{"compound": "orthorhombic Sc₃CuZnCd₂Si₂", "space_group": "Amm2, #38", "method": "r2SCAN meta-GGA", "theoretical energy band gap [eV]": 0.00}
{"compound": "BeCdSe2", "space_group": "I-42d", "system": "(110) surface, 4.0 Å film", "method": "HSE06 hybrid DFT", "theoretical energy band gap [eV]": 3.63}
{"compound": "NbCoNiAl", "space_group": "F-43m", "method": "r2SCAN meta-GGA", "theoretical energy band gap [eV]": 0.00}
{"compound": "(100)-oriented CrB-type vanadium monoboride surface", "space_group": "Cmcm, #63", "system": "film 4.5 angstroms in thickness", "experiment": "bulk VB (Cmcm): band gap 0 eV (metallic, no gap)", "method": "SCAN+rVV10", "theoretical energy band gap [eV]": 0.00}
{"compound": "VMo2", "space_group": "I4/mmm", "system": "(001) surface, 9.2 Å film", "method": "HISS", "theoretical energy band gap [eV]": 0.00}
{"compound": "NbMoS3Se", "space_group": "Cm", "system": "sheet, 2 layers", "method": "DFT-LDA", "theoretical energy band gap [eV]": 0.00}
{"compound": "CaCo₂Si₂", "system": "film, in (100) orientation,, roughly 10 angstroms thick", "method": "HSE06 hybrid DFT", "theoretical energy band gap [eV]": 0.00}
{"compound": "monoclinic LaBi₂Sc₃O₉", "space_group": "Cm, #8", "method": "HSE06 hybrid DFT", "theoretical energy band gap [eV]": 3.31}
{"compound": "(010)-oriented monoclinic Sr₂Ni₂As₂N surface", "space_group": "C2/m, #12", "system": "film 9.9 angstroms in thickness", "method": "HSE06 hybrid DFT", "theoretical energy band gap [eV]": 0.00}
{"compound": "(100)-oriented tetragonal CdZn₂SSe₂ surface", "space_group": "I4̄m2, #119", "system": "film 10.0 angstroms in thickness", "method": "DFT-LDA", "theoretical energy band gap [eV]": 1.58}
{"compound": "monoclinic Pb₆STe₂Se₃", "space_group": "C2/m, #12", "method": "HSE06 hybrid DFT", "theoretical energy band gap [eV]": 0.94}
{"compound": "Nb2Pt2Ag5Pd3", "space_group": "Cm", "method": "HSEsol", "theoretical energy band gap [eV]": 0.00}
{"compound": "(010)-oriented monoclinic ThTlTe₂Br surface", "space_group": "P2₁/m, #11", "system": "film 8.9 angstroms in thickness", "method": "N12", "theoretical energy band gap [eV]": 1.48}
{"compound": "ZrMoO4", "space_group": "I41/amd", "system": "(110) surface, 8.8 Å film", "method": "HSE06 hybrid DFT", "theoretical energy band gap [eV]": 2.50}
{"compound": "monoclinic tellurium(VI) oxide", "space_group": "C2/m, #12", "experiment": "TeO3 (R-3c): optical gap 3.1 eV (at an unstated temperature, by diffuse reflectance)", "method": "GW (G0W0 from PBEsol)", "theoretical energy band gap [eV]": 4.74}
{"compound": "InGaSb2", "space_group": "I-42d", "system": "(110) surface, 8.9 Å film", "experiment": "bulk Ga0.5In0.5Sb (alloy, F-43m): band gap 0.34 eV", "method": "HSE03", "theoretical energy band gap [eV]": 1.06}
{"compound": "monoclinic NiPd₃Ge₄", "space_group": "Cc, #9", "method": "GGA-PBEsol", "theoretical energy band gap [eV]": 0.00}
{"compound": "(110)-oriented CsCl-type LuCd surface", "system": "film 12.8 angstroms in thickness", "method": "GGA-PBEsol", "theoretical energy band gap [eV]": 0.00}
{"compound": "SrGaAlSe4", "space_group": "P4/nbm", "system": "(100) surface, 15.3 Å film", "method": "r2SCAN meta-GGA", "theoretical energy band gap [eV]": 2.48}
{"compound": "(112̄0)-oriented trigonal BaIrAlO₆ surface", "space_group": "P312, #149", "system": "film 10.1 angstroms in thickness", "method": "r2SCAN meta-GGA", "theoretical energy band gap [eV]": 0.17}
{"compound": "(112̄0)-oriented rhombohedral CoPd₃Ni₃ surface", "space_group": "R3m, #160", "system": "film 5.2 angstroms in thickness", "method": "r2SCAN meta-GGA", "theoretical energy band gap [eV]": 0.00}
{"compound": "CdIn4As4Se", "space_group": "R3m", "system": "(11-20) surface, 4.3 Å film", "method": "HSE06 hybrid DFT", "theoretical energy band gap [eV]": 2.18}
{"compound": "(010)-oriented orthorhombic TaVWSi₆ surface", "space_group": "Fmm2, #42", "system": "film 7.9 angstroms in thickness", "method": "GGA-PBEsol", "theoretical energy band gap [eV]": 0.00}
{"compound": "(001)-oriented orthorhombic ZrRh₈Sb₂ surface", "space_group": "Immm, #71", "system": "film 18.2 angstroms in thickness", "method": "GGA-PBEsol", "theoretical energy band gap [eV]": 0.00}
{"compound": "Sc₂N", "system": "film, in (001) orientation,, roughly 7 angstroms thick", "method": "PBEsol+SOC", "theoretical energy band gap [eV]": 0.00}
{"compound": "(010)-oriented monoclinic AgCuO₂ surface", "space_group": "P2₁/c, #14", "system": "film 8.2 angstroms in thickness", "method": "r2SCAN meta-GGA", "theoretical energy band gap [eV]": 0.00}
{"compound": "monoclinic Sr₅CaSeTe₅", "space_group": "Cm, #8", "method": "GGA-PBEsol", "theoretical energy band gap [eV]": 1.56}
{"compound": "tetragonal Sc₅Pt₄Sn", "space_group": "P4/mmm, #123", "method": "HSE06 hybrid DFT", "theoretical energy band gap [eV]": 0.00}
{"compound": "Ca2ZnNBi", "space_group": "P4/mmm", "method": "HSE06 hybrid DFT", "theoretical energy band gap [eV]": 0.00}
{"compound": "trigonal MnCo₂Fe₃", "space_group": "P3̄m1, #164", "method": "PBEsol+DMFT", "theoretical energy band gap [eV]": 0.00}
{"compound": "Sc3Zn4Si2", "space_group": "P-62m", "system": "(10-10) surface, 22.2 Å film", "method": "HSE06 hybrid DFT", "theoretical energy band gap [eV]": 0.00}
{"compound": "orthorhombic Pd₄Au", "space_group": "Immm, #71", "method": "r2SCAN+SOC", "theoretical energy band gap [eV]": 0.00}